r²SCAN gives FeInNP (space group #25) (-1.5% biaxial strain parallel to (001)) a DOS within ~0.2 eV of EF of 0.410 states/eV per atom. GGA-PBEsol predicts that Mg3S2Se (space group #71) (remark: doubtful) has a directionally averaged hole effective mass (harmonic mean) of 0.691 m0. GGA-PBEsol predicts that B2 ZnAu (space group #221) (-2% biaxial strain parallel to (001)) (remark: without LO-TO splitting) has an ω_max(Γ) of 154 1/cm. PET-OMat-S (machine-learned potential) predicts that HfZr2O6 (space group C2) has a shear modulus (VRH average) of 9.62 GPa, a Hill-averaged Young's modulus of 26.04 GPa, a ν (Hill average) of 0.354, a longitudinal sound velocity vl (polycrystalline) of 3.572 km/s, a shear sound speed (polycrystalline) of 1.700 km/s and a θD from elastic constants of 193.8 K. PBE+U gives K3CoZn2F9 (space group C2/m) a unit cell dimension a of 5.840 Å, a b-axis lattice constant of 5.841 Å, a cell length c of 12.39 Å and an angle between the a and c axes of the conventional cell of 90.00 deg. GGA-PBE predicts that Mn3Zn2In (space group P4/mmm) (on the lattice of Mn3Zn2Al) has a theoretical energy gap of 0.00 eV. optB88-vdW predicts that a 2D sheet of MoW2Sn2S10 has a vacuum work function of 6.15 eV. GGA-PBE gives MoTa (space group #221) (+1.5% biaxial strain parallel to (111), zero out-of-plane strain) a DOS within ~0.2 eV of EF of 0.677 states/eV per atom, a Fermi-surface average of vF of 7.058 10⁵ m/s, a total energy per atom referenced to zero strain of 11.04 meV atom⁻¹ and an average in-plane stress (tensile positive) of 6.939 GPa. MACE-MPA-0 (machine-learned potential) gives GaAlP2 (space group R3m) an atomic volume of 20.8 A^3/atom. HSE06@PBE gives ordered Ga0.5Al0.5As (space group #8) (-1.5% [100] uniaxial strain) a theoretical minimum direct energy gap of 1.762 eV. HSE predicts that AlB3As4 (space group P-43m) has a theoretical minimum direct energy gap of 1.514 eV. GGA-PBE gives MnCr2CGe (space group I4/mcm) an atomic volume of 11.4 A^3/atom. GGA-PBEsol gives Sc2InBN4 (space group P2/m) (remark: doubtful: the gap is so narrow that the bands may be inverted) an average electron effective mass of 0.29 m0. rigid-ion Morse (force field) gives cubic perovskite barium zirconium oxide (+3% biaxial strain parallel to (001)) a total energy per atom referenced to zero strain of 30.98 meV atom⁻¹ and an average in-plane stress (tensile positive) of 10.34 GPa. GGA-PBEsol predicts that TaTiSiGe (space group #25) (-0.8% biaxial strain parallel to (010)) has a unit cell dimension a of 3.486 Å, a b-axis lattice constant of 7.676 Å, a cell length c of 4.597 Å, a D_calc of 8.898 g cm⁻³, a ⟨dNN⟩ of 2.584 Å and a d_min(Ta–first shell) of 2.566 Å. PET-OMat-S (machine-learned potential) gives Ge2Ga2Te5 (space group P-3m1) a ΔHf of -0.13 eV atom⁻¹. GGA-PBEsol predicts that calcite-type FeBO3 (space group R-3c) (-0.8% uniaxial strain along [0001]) (remark: not the ground state) has a DOS within ~0.2 eV of EF of 0.760 states/eV per atom, a DOS spin polarization near EF of -40.66 %, a maximum spin magnetic moment on a single atom of 3.835 μB, a total energy per atom referenced to zero strain of 0.336 meV atom⁻¹ and a uniaxial normal stress (compression negative) of -1.391 GPa. In experiments on unstrained FeBO3 (R-3c), the ordered moment is 4.7 μB (for Fe, at 77 K). rigid-ion Morse (force field) gives monoclinic ZrO2 (space group P21/c) (-1% uniaxial strain along [001]) a total energy per atom referenced to zero strain of 0.654 meV atom⁻¹ and a uniaxial normal stress (compression negative) of -1.897 GPa. PBE+D3(BJ) gives elemental selenium (space group #152) a unit cell dimension a of 4.060 Å, a cell length c of 5.130 Å, a D_calc of 5.373 g cm⁻³ and a ⟨dNN⟩ of 2.442 Å. Experiment gives it a = 4.36, c = 4.95 Å (gray (hexagonal)) and a density of 4.79 g/cm³ (metallic, 298 K). GGA-PBE predicts that cubic strontium titanium trioxide (+3% [001] uniaxial strain) has an atomic volume of 12.5 A^3/atom. Measurements on unstrained SrTiO3 (Pm-3m) find a volume of 11.85 Å³/atom (diffraction). TPSS gives GeBiInS4 (space group I-4m2) a DOS within ~0.2 eV of EF of 0.105 states/eV per atom. GGA-PBE gives Re3B (space group #63) a maximum first-shell bond length around rhenium of 2.250 Å. rev-vdW-DF2 predicts that CdGeS2 (space group #140) (+2.4% biaxial strain parallel to (001)) has an atomic volume of 27.1 A^3/atom. CHGNet 0.3.0 (machine-learned potential) gives W2CdMgO8 (space group #3) a lowest optical phonon frequency at Γ (imaginary shown as negative) of 71.18 1/cm.